| compound | space group | experiment | theory | volume [Å³/atom] |
|---|---|---|---|---|
| As3 Ca1 Co4 | P4/mmm | - | r²SCAN | 14.9 |
| K1 Tb1 Te4 | P4/nbm | - | GGA-PBE | 35.0 |
| PbS2 | I4/mcm | - | r²SCAN | 23.8 |
| Au1 F6 Fe1 Rb2 | I4/m | - | r2SCAN+U | 17.7 |
| C3 F1 La2 Na1 O9 | P-6m2 | - | r²SCAN | 12.2 |
| K4 Pd1 S3 | Immm | - | optB86b-vdW | 25.9 |
| Bi2 Se2 Te1 | P3m1 | Bi2 Se2 Te1 (R-3m): volume = 29.43 Å³/atom (diffraction) | r2SCAN+rVV10 | 31.4 |
| Cs2 H6 Li1 Y1 | Fm-3m | - | r²SCAN | 18.3 |